Computed values

compound & space group & system & theory & remark & result & observed \\
\hline
ordered HgSe₀.₅Te₀.₅ & #156 & +3% strain along [112̄0], no Poisson relaxation & SevenNet-0 (machine-learned potential) & - & lowest zone-center optical phonon frequency (negative if imaginary) 17.49 cm⁻¹ & - \\
ordered Ga₃.₅Al₀.₅NP₃ & #160 & - & MACE-MPA-0 (machine-learned potential) & - & G_VRH 43.40 GPa; polycrystalline Young's modulus (Hill) 111.9 GPa; elastic stiffness constant C11 149.3 GPa; elastic stiffness constant C12 58.96 GPa; elastic stiffness constant C13 51.96 GPa; elastic stiffness constant C33 173.8 GPa & - \\
titanium orthosilicate (TiSiO₄) & #187 & - & rigid-ion Morse (force field) & - & volume 20.0 Å^3/atom & - \\
stishovite (silicon(IV) oxide) & - & +3% [100] uniaxial strain & non-SCC DFTB (tight binding) & - & strain-induced change in total energy 7.206 meV/atom; applied uniaxial stress (σ > 0 for tension) 10.90 GPa & - \\
GePb₃C₃Sn & #156 & under 6 GPa & DFT-PBE & - & electronic density of states near the Fermi level (within about 0.2 eV) 0.185 states/eV per atom & - \\
trigonal elemental selenium & - & - & DFT-PBEsol & - & elastic stiffness constant C33 103.1 GPa; elastic stiffness constant C44 38.26 GPa; Voigt-Reuss-Hill Poisson ratio ν_VRH 0.226; longitudinal wave velocity of the polycrystalline aggregate 3.178 km s⁻¹; S-wave velocity of the polycrystalline material 1.892 km s⁻¹; Debye temperature from elastic constants 216.0 K & C33 = 76.1 GPa (trigonal, single crystal, 298 K), C44 = 18.3 GPa (single crystal), Poisson's ratio = 0.27 (trigonal, isotropic value calculated from elastic data), longitudinal speed of sound = 3350 m/s (293 K), Debye temperature = 151 K (trigonal, calorimetric); Se (amorphous): transverse speed of sound = 0.96 km/s (290 K) \\
GaAl2P2As & Imm2 & +1.5% shear strain between [001] and [100] & CHGNet 0.3.0+D3(BJ) (machine-learned potential) & - & lowest zone-center optical phonon frequency (negative if imaginary) 34.66 cm⁻¹ & - \\
Hg₂Ge₂N₃Cl₃ & #146 & - & PET-OMAD-S (machine-learned potential) & - & formation energy 0.00 eV atom⁻¹ & - \\
Ti₃SrBa₂O₉ & #8 & -1% (001) biaxial strain & DFT-PBE & - & strain-induced change in total energy 2.457 meV/atom; direction-averaged in-plane stress σ_ip (positive for tension) -2.811 GPa & - \\
Ga6P5As & P3m1 & +2% biaxial strain in the (0001) plane, other dimensions held & GFN1-xTB (tight binding) & - & strain-induced change in total energy 8.962 meV/atom; direction-averaged in-plane stress σ_ip (positive for tension) 3.008 GPa & - \\
AgCoTbB₂ & #119 & - & PET-OMat-S (machine-learned potential) & - & formation energy -0.06 eV atom⁻¹ & - \\
Al₄Ni₁₂PtY₆ & #229 & - & DFT-PBE & - & largest single-site spin moment (m_max) 0.000 μ_B & - \\
ordered Hf₀.₅Ti₀.₅WSi₂ & #6 & +0.5% (001) biaxial strain & SevenNet-0 (machine-learned potential) & - & volume 15.1 Å^3/atom & - \\
bct elemental tin & #139 & - & DFT-PBE & - & elastic stiffness constant C13 42.86 GPa; elastic stiffness constant C33 64.57 GPa; elastic stiffness constant C44 10.27 GPa; Voigt-Reuss-Hill Poisson ratio ν_VRH 0.401; longitudinal wave velocity of the polycrystalline aggregate 2.906 km s⁻¹; S-wave velocity of the polycrystalline material 1.182 km s⁻¹ & Sn (I41/amd): Poisson's ratio = 0.33 (293 K, annealed), longitudinal speed of sound = 3.3 km/s (isotropic), transverse speed of sound = 1609 m/s \\
Zr₂SrPbO₆ & #123 & in the BaSrZr₂O₆ lattice & HSE06@PBE & - & calculated E_g 4.43 eV & - \\
ordered NaBa₁.₅Sr₁.₅ & #160 & - & DFT-PBE & - & electronic density of states near the Fermi level (within about 0.2 eV) 1.401 states/eV per atom & - \\
aluminium diboride (AlB₂) & #191 & (101̄0) biaxial strain, ε_∥ = +2.25%, ε_⊥ = 0 & DFT-PBEsol & - & strain-induced change in total energy 12.12 meV/atom; direction-averaged in-plane stress σ_ip (positive for tension) 9.716 GPa & - \\
Al₃ScLa₂O₉ & #65 & - & r2SCAN+rVV10 & - & calculated E_g 2.62 eV & - \\
B2 caesium chloride & - & - & DFT-PBEsol & - & ⟨ε_∞⟩ 2.984 & electronic permittivity = 2.63 (290 K) \\
ZrTa3Si4 & Pmm2 & - & MACE-MPA-0 (machine-learned potential) & - & volume 16.3 Å^3/atom & - \\
InBSbAs & #160 & - & vdW-DF-C09 & - & calculated E_g 0.00 eV & - \\
NiCoMn₂ & #225 & under 6 GPa & DFT-PBEsol & - & largest single-site spin moment (m_max) 3.097 μ_B & - \\
ordered Ga₀.₅Al₀.₅P & #26 & - & DFT-PBEsol & - & hole conductivity effective mass (directional harmonic mean) 0.343 m₀ & - \\
strontium titanium trioxide (SrTiO₃) & #160 & - & HSE03 & - & calculated E_g 3.07 eV & SrTiO3 (perovskite, Pm-3m): band gap = 3.25 eV (ellipsometry) \\
monoclinic NbTe2 & C2/m & - & optB88-vdW & - & volume 28.1 Å^3/atom & volume = 26.20 Å³/atom (diffraction) \\
ordered Al₀.₂₅Ga₀.₇₅N & #6 & - & PBE+D3 & doubtful: it includes the strain energy of another functional's geometry & energy relative to the Cm ordering with 42% unlike pairs -0.758 meV/atom & - \\
ordered In₀.₆₂₅Ga₀.₃₇₅Se₀.₆₂₅S₀.₃₇₅ & #6 & - & HSE06@PBE & - & calculated E_g 1.38 eV & - \\
ordered Ba₀.₅Sr₀.₅Zr₀.₅Ti₀.₅O₃ & #85 & - & LAK & doubtful: it includes the strain energy of another functional's geometry & formation energy -3.54 eV atom⁻¹ & - \\
SnAgCu₂ & #225 & strained +4.5% in shear between [110] and [001] & MACE-MPA-0 (machine-learned potential) & - & strain-induced change in total energy 4.866 meV/atom; shear component of the stress tensor 2.162 GPa & - \\
LiOH & P4/nmm & - & DFT (LDA) & - & volume 8.0 Å^3/atom & volume = 9.08 Å³/atom (diffraction) \\
NaLiTe2 & P63/mmc & -0.75% biaxial strain in the (0001) plane & DFT-PBE & - & volume 28.4 Å^3/atom & - \\
2H-WSSe & P63mc & +1.5% shear strain between [1-100] and [11-20] & GFN1-xTB (tight binding) & - & strain-induced change in total energy 1.036 meV/atom; shear component of the stress tensor 1.245 GPa & - \\